Calculated properties

## scandium chloride (ScCl3) (Pmmn)
r2SCAN+D3(BJ) results
average volume per atom: 25.1 A^3/atom
measured: ScCl3 (R-3): volume 26.11 Å³/atom (293 K, diffraction)

## Sr4Al5Si (Amm2)
SevenNet-0 (machine-learned potential) results
E_f: -0.27 eV per atom